Formula & Space group & System & experimental value & Functional & Remark & Result \\
\hline
marcasite-type ruthenium diphosphide & Pnnm, #58 & - & a = 5.117, b = 5.891, c = 2.871 Å (diffraction, on the paper's own axes) & BLYP & - & lattice parameter a 5.199 Å; unit-cell parameter b 6.016 Å; unit-cell parameter c 2.991 Å \\
AlSb (aluminum antimonide) & - & - & shear modulus = 31.9 GPa, Young's modulus = 83 GPa (polycrystal, 298 K), Poisson's ratio = 0.268 (isotropic average of measured elastic constants), C11 = 88 GPa, C12 = 43.41 GPa (zinc blende, 300 K) & r²SCANh & - & shear modulus (isotropic average) 33.7 GPa; isotropic Young's modulus 84.5 GPa; ν_iso 0.254; single-crystal elastic constant C11 88.8 GPa; single-crystal elastic constant C12 41.6 GPa; single-crystal elastic constant C13 41.6 GPa \\
full-Heusler VRu₂Ge & - & - & - & B3LYP & - & spin magnetic moment of V 1.09 μ_B \\
dhcp lanthanum & - & - & volume = 37.42 Å³/atom (diffraction) & rVV10 & - & atomic volume 37.9 Å^3/atom \\
defect stannite In₂HgTe₄ & - & - & a = 6.186, c = 12.37 Å (defect stannite) & r²SCAN+D3 & - & lattice parameter a 6.221 Å; unit-cell parameter c 12.690 Å \\
Ba3Ta2Se9 & P21/c & - & - & optB86b-vdW & - & enthalpy of formation -1.33 eV/atom \\
srebrodolskite (dicalcium ferrite) & - & - & - & RPBE & - & shear modulus (isotropic average) 47.7 GPa; isotropic Young's modulus 125 GPa; ν_iso 0.309; single-crystal elastic constant C11 174 GPa; single-crystal elastic constant C12 79.0 GPa; single-crystal elastic constant C13 73.5 GPa \\
CsSCN (cesium thiocyanate) & Pnma, #62 & - & a = 7.978, b = 6.332, c = 8.332 Å (diffraction, on the paper's own axes) & vdW-DF-cx & - & lattice parameter a 7.933 Å; unit-cell parameter b 6.223 Å; unit-cell parameter c 8.339 Å \\
ZrO2 & P42/nmc & - & ZrO2 (baddeleyite, P21/c): size of the birefringence = 0.07 (single crystal, at 589 nm); ZrO2 (tetragonal, P42/nmc): refractive index = 2.05 (film, visible region, approximate) & PBEsol & of the electrons alone, at long wavelengths & refraction index 2.36; birefringence 0.131 \\
hexagonal close-packed thulium & - & - & C33 = 81.5 GPa (ultrasonic velocities at room temperature), C44 = 28.2 GPa (ultrasonic velocities at room temperature) & r²SCAN0 & perhaps far from converged in the k-mesh & single-crystal elastic constant C33 121 GPa; single-crystal elastic constant C44 39.7 GPa; single-crystal elastic constant C66 35.7 GPa \\
Ba3MgSb2O9 & P63/mmc & - & - & PBE0 & - & high-frequency dielectric constant 3.54 \\
orthorhombic zinc germanium nitride & - & - & a = 6.45, b = 5.462, c = 5.193 Å (ordered orthorhombic, wurtzite-derived, powder X-ray diffraction, on the paper's own axes) & LAK & - & lattice parameter a 5.519 Å; unit-cell parameter b 6.514 Å; unit-cell parameter c 5.250 Å \\
altaite (lead(II) telluride) & - & based on the r²SCAN-rVV10 crystal structure & smallest direct gap = 0.32 eV (rocksalt, 300 K, direct) & QSGW & - & calculated minimum direct band gap 1.31 eV \\
α-niobium dioxide & - & - & band gap = 0.88 eV & HSE06 & - & calculated energy gap 1.46 eV \\
NiWO₄ (nickel(II) tungstate) & P2/c, #13 & structure optimized with r2SCAN+U & band gap = 2.97 eV (wolframite) & mTASK & - & calculated energy gap 2.62 eV \\
TaFe2 & P63/mmc & - & formation enthalpy = -13.8 kcal/mol (298 K) & optB88-vdW & - & enthalpy of formation -0.22 eV/atom \\
hcp cadmium metal & - & - & bulk modulus = 46.7 GPa (300 K) & AM05 & - & B0 54 GPa \\
α-MnMoO4 & C2/m & - & - & vdW-DF2 & - & spin magnetic moment of Mn 4.00 μ_B \\
InN (indium(III) nitride) & - & - & InN (F-43m): highest zone-centre phonon = 457 cm⁻¹ (film, Raman scattering) & optB88-vdW & without LO-TO splitting & maximum zone-center phonon frequency (no LO-TO splitting) 545 1/cm \\
α-chromium metal & - & - & ordered moment = 0.59 μB (bcc, spin-density-wave antiferromagnet, for Cr) & r²SCANh & - & spin magnetic moment of Cr 3.02 μ_B \\
demicheleite-(Br) (bismuth sulfide bromide) & - & based on the r²SCAN-rVV10 crystal structure & band gap = 1.88 eV (SbSI type) & PBE0 & - & calculated energy gap 3.33 eV \\
Ta₂NiS₅ (tantalum nickel sulfide) & Cmcm, #63 & - & - & BLYP & it relaxed far from the starting structure & atomic volume 42.3 Å^3/atom \\
MnGeO₃ (manganese metagermanate) & Pbca, #61 & - & - & rev-vdW-DF2 & - & enthalpy of formation -1.64 eV/atom \\
CuF (cuprous fluoride) & F-43m, #216 & - & - & OFR2 & - & atomic volume 13.4 Å^3/atom \\
spinel CdEr₂S₄ & - & based on the r2SCAN crystal structure & band gap = 1.8 eV (spinel) & r²SCANh & 4f levels left out & calculated energy gap 2.16 eV \\
perovskite gadolinium manganite & - & - & - & LAK & - & magnetic moment per atom 0.60 Bohr magnetons per atom \\
In₂Te₃ (diindium tritelluride) & Imm2, #44 & based on the r²SCAN-rVV10 crystal structure & In2Te3 (F-43m): band gap = 1.0 eV (298 K) & evGW0 & - & calculated energy gap 1.23 eV \\
chalcopyrite ZGP & I-42d, #122 & - & electronic permittivity = 10.07 (chalcopyrite) & r²SCAN+D3 & - & high-frequency dielectric constant 10.5 \\
baryte (barium sulfate) & - & - & volume = 14.45 Å³/atom (diffraction) & r²SCAN+rVV10 & - & atomic volume 14.2 Å^3/atom \\
MnP-type nickel monosilicide & Pnma, #62 & - & formation enthalpy = -89.6 kJ/mol (298 K) & vdW-DF3-opt2 & - & enthalpy of formation -0.51 eV/atom \\
GaPd₂ & Pnma, #62 & - & volume = 14.43 Å³/atom (295 K, diffraction) & PBE & - & atomic volume 15.0 Å^3/atom \\
B2 iron monoaluminide & - & - & ordered moment = 0 μB (for Fe) & B3LYP & - & spin magnetic moment of Fe 2.66 μ_B \\